First-principles data

KAuTe in Cmcm, orthorhombic by HSE06 => calculated smallest direct gap 2.83 eV
Be₁₂C₃N₄ in R3, rhombohedral by HSE06 => calculated smallest direct gap 3.45 eV
CsN₅ in Cm, monoclinic by HSE06 => calculated smallest direct gap 7.69 eV, D_calc 2.54 g/cm^3, energy above the convex hull of competing phases 82 meV/atom
vacancy-ordered double perovskite Cs₂PtCl₆ by HSEsol => calculated smallest direct gap 3.51 eV, D_calc 4.15 g/cm^3, energy above the convex hull of competing phases -190 meV/atom; vs observed: optical gap = 2.16 eV (powder), density = 4.197 g/cm³